Calculations on CaTa2O6 [P4/mmm, no. 123] with MACE-MPA-0 (machine-learned potential) yield a cell volume per atom of 13.8 Å³/atom. Experiment gives CaTa2O6 (Pnma) a volume of 12.41 Å³/atom (diffraction). With HSE06, we obtain for WAlGe [I4mm, no. 107] a C13 of 105.0 GPa, a C33 of 351.4 GPa, a C44 of 183.3 GPa and a ν (Hill average) of 0.232. With AM05, we obtain for BaCaAg2As2 [P-3m1, no. 164] (+1.5% strain applied along the [11-20] axis) (remark: doubtful: the gap is so narrow that the bands may be crossed or inverted) a theoretical band-gap energy of 0.04 eV. Calculations on PuRuB4 [Cmmm, no. 65] (+2% strain applied along the [010] axis) with HSE06 (remark: not the ground state) yield a density of states within about 0.4 eV of the Fermi energy of 0.123 states/eV per atom, a spin polarisation of the electronic states near the Fermi level of 23.09 % and a largest atomic spin magnetic moment of 4.431 μ_B. Calculations on RuPt [P4/mmm, no. 123] (sheared by +2.25% between the [001] and [100] axes) with vdW-DF-C09 yield a theoretical band-gap energy of 0.00 eV. Calculations on Cs3RbOBr2 [Immm, no. 71] with r2SCAN yield an E_form of -1.69 eV per atom. With PBEsol, we obtain for Rb2Pt3S4 [Fmmm, no. 69] a theoretical band-gap energy of 1.33 eV. Calculations on ZrTa2Mo2C5 [C2/m, no. 12] (+3% biaxial strain parallel to (100)) with PBEsol yield a density of states within about 0.2 eV of the Fermi energy of 0.252 states/eV per atom, a total energy per atom referenced to zero strain of 34.01 meV per atom and a ⟨σ∥⟩ (tension positive) of 15.94 GPa. Calculations on K4Ta3NbO12 [Im-3m] (+1% biaxial strain in the (111) plane) with r²SCAN-L yield a theoretical minimum vertical band gap of 2.091 eV. Calculations on W5Ag3 [C2/m] with PET-OMat-S (machine-learned potential) yield a B0 of 205 GPa. Calculations on Hg3ZnS2Se2 [P3m1] with r²SCAN0 yield a theoretical band-gap energy of 1.25 eV. With MACE-MPA-0 (machine-learned potential), we obtain for Mn3Fe3PdNi [Cmme] a shear sound speed (polycrystalline) of 2.395 km/s and a Debye temperature ΘD from the average sound velocity of 343.0 K. With HSE12, we obtain for Fe2Pt [P-3m1] a theoretical band-gap energy of 0.00 eV. With r²SCAN+D3(BJ), we obtain for C18H4I4N4S4 [P-1, no. 2] (at p = 2 GPa) (remark: doubtful) an electron effective mass of 1.15 m₀. Calculations on Mg2VO3 [Immm, no. 71] with vdW-DF-C09 (remark: doubtful: it includes the strain energy of another functional's geometry) yield an E_form of -2.61 eV per atom. With WC, we obtain for Ta2O5 [C2/m, no. 12] an electron effective mass of 0.72 m₀. Calculations on NbNi7 [Fm-3m] with PBEsol+DMFT yield a largest paramagnetic-state d-shell local moment at long times of 0.352 μ_B, a maximum equal-time d-shell moment of 1.744 μ_B and a quasiparticle mass renormalisation of 1.779. With DD-r²SCANH, we obtain for CHN5O3 [Cc, no. 9] (-2.4% strain applied along the [001] axis) a theoretical band-gap energy of 7.06 eV. Calculations on Ba3Ti2O7 [Imm2, no. 44] with r2SCAN yield a cell volume per atom of 14.3 Å³/atom. Calculations on TaN [P-62m] (+3% uniaxial strain along [1-100], other dimensions held) with r2SCAN yield a mean NN distance of 2.100 Å, a shortest Ta–neighbor distance in the first coordination shell of 2.050 Å and a longest center-to-vertex distance in the Ta coordination polyhedron of 2.197 Å. With vdW-DF3-opt2, we obtain for Pt3Pd2Cu [P-3m1] (at 9 GPa) a density of states within about 0.2 eV of the Fermi energy of 1.475 states/eV per atom. With PET-OMat-S (machine-learned potential), we obtain for AlB6As7 [R3, no. 146] a B0 of 114 GPa. With SCAN, we obtain for Mg3La3Pt2Zn [P-62m, no. 189] a density of states within about 0.2 eV of the Fermi energy of 0.659 states/eV per atom. Calculations on AgAu4AlSn2 [Pmm2, no. 25] with PBEsol yield a density of states within about 0.2 eV of the Fermi energy of 0.309 states/eV per atom. Calculations on TiCrAs2 [Pmc21, no. 26] with r²SCAN+SOC yield a magnetic moment of 0.70 Bohr magnetons per atom. Calculations on Fe3Pt8 [C2/m, no. 12] with PBEsol yield a B0 of 251 GPa. With HSE06, we obtain for Al3SiCP2N [Cm, no. 8] a mass per unit volume of 2.791 g/cc, a mean NN distance of 2.047 Å, a lattice parameter a of 11.29 Å, a lattice parameter b of 6.861 Å, a length of lattice vector c of 8.262 Å and an angle β between the conventional lattice vectors a and c of 132.9 °. With r2SCAN, we obtain for Cd2Pb3S3Se2 [Imm2] (on the lattice of Cd2Hg3S3Se2) a mean NN distance of 2.542 Å and an average Pb-site bond length (4 nearest neighbors) of 2.706 Å. Calculations on Ag2TeCl6 [R-3, no. 148] (+1% biaxial strain parallel to (11-20)) with HSE06+D3(BJ) yield a theoretical band-gap energy of 3.49 eV. Calculations on TiSn2Te6 [R-3, no. 148] (R3 ordering, 67% unlike pairs) with r²SCAN+D3(BJ) yield a cell volume per atom of 30.6 Å³/atom. With r²SCAN+rVV10, we obtain for Zr2MnFeIr2Al2 [P-4m2] (remark: doubtful; without LO-TO splitting) a highest Γ-point phonon frequency of 317 1/cm. With r2SCAN, we obtain for SrTa2Sb2O11 [Cm, no. 8] a cell volume per atom of 15.5 Å³/atom.